Simulation summary

crystal & space group & system & lab value & functional & result \\
\hline
L21 Co$_{2}$TiAl & - & - & saturation moment per atom = 0.185 μB & revPBE+D3 & net magnetization 0.25 μB/atom \\
C15 HfV$_{2}$ & - & - & - & HSE06 & formation energy from the elements -0.11 eV/atom \\
BaTm$_{2}$CuO$_{5}$ & Pnma & - & - & HSE06+D3 & formation energy from the elements -3.01 eV/atom \\
Rb$_{5}$Li$_{6}$B$_{11}$O$_{22}$ & C2 & - & - & LDA & unit-cell parameter a 11.408 Å; unit cell dimension b 7.053 Å; c-axis lattice parameter 13.367 Å; unit cell parameter beta 106.56 deg \\
NaOsO3 & Pnma & - & - & SCAN & G$_{iso}$ 101 GPa; isotropic modulus of elasticity E 254 GPa; ν (polycrystalline) 0.261; elastic modulus C$_{11}$ 310 GPa; elastic modulus C$_{12}$ 83.5 GPa; elastic modulus C$_{13}$ 158 GPa \\
rock-salt caesium fluoride & - & - & a = 6 Å (rock-salt) & r2SCAN & unit-cell parameter a 6.012 Å \\
monoclinic germanium monophosphide & - & cell and ions relaxed in r2SCAN+rVV10 & band gap = 0.9 eV & DD-r²SCANH with spin-orbit coupling & theoretical minimum direct energy gap 1.37 eV \\
iseite (Mn$_{2}$Mo$_{3}$O$_{8}$) & - & - & volume = 11.50 Å³/atom (diffraction) & BLYP & average volume per atom 12.0 Å^3/atom \\